Calculated properties

formula & symmetry & system & measured & functional & remark & calculated lowest direct band-gap energy E_dir [eV] \\
\hline
MgZnSSe & P3m1, #156 & - & - & DFT (r2SCAN) & - & 2.599 \\
LaZrNO2 & Pmma & - & LaZrNO2 (Pnma): band gap 2.8 eV & DFT (PBE) & - & 1.371 \\
Y2CoAgBi2 & R3m, #160 & - & - & rev-vdW-DF2 & doubtful: the gap is so narrow that the bands may be crossed or inverted & 0.065 \\
TiSiO4 & P-6m2, #187 & +3% uniaxial strain along [1-100] & - & DFT (PBE) & - & 3.684 \\
HfTi3O8 & Cm, #8 & -1.5% biaxial strain in the (100) plane & - & PW91 & - & 2.931 \\
SnSi5C6 & Cm & - & - & GFN1-xTB (tight binding) & - & 1.894 \\
PbMgSeTe & R3m, #160 & - & - & hybrid DFT (HSE06) & - & 1.486 \\
SnGe5N8 & R-3m, #166 & at 4 GPa & - & DFT-LDA & - & 1.662 \\
BaSrHfTiO6 & F-43m, #216 & -2.4% biaxial strain in the (001) plane, other dimensions held & - & DFT (PBEsol) & - & 2.489 \\
InScO3 & P3m1, #156 & -2.4% biaxial strain in the (11-20) plane & - & hybrid DFT (HSE06) & - & 3.754 \\
tetragonal perovskite BaTiO3 & - & on the lattice of PbTiO3 & unstrained BaTiO3 (tetragonal, P4mm): smallest direct gap 3.13 eV (single crystal, 298 K, from k^2 extrapolation, optical absorption edge) & hybrid DFT (HSE06) & - & 3.903 \\
WMoS2Se2 & Pm, #6 & - & WMoS2Se2 (alloy, P63/mmc): optical gap 1.74 eV (nanostructure, UV-Vis absorbance) & PBE+D3(BJ) & - & 1.176 \\